Calculated properties

orthorhombic CdN₂Si (#26) by HSE => calculated direct band gap 2.48 eV, calculated E_gap with SO coupling 2.48 eV, calculated density 5.93 g/cm3, energy above the convex hull of competing phases 170 meV per atom
monoclinic Hg₃Te₄Tl₂ (#15) by HSE => calculated direct band gap 1.31 eV, calculated E_gap with SO coupling 1.13 eV [observed: optical gap 0.9 eV (at an unstated temperature)]
orthorhombic Al₂InN₃ (#36) by HSE => calculated direct band gap 3.55 eV, calculated E_gap with SO coupling 3.55 eV, calculated density 4.94 g/cm3, energy above the convex hull of competing phases 34 meV per atom
BaCaSi (Pnma) by r²SCAN => calculated direct band gap 0.46 eV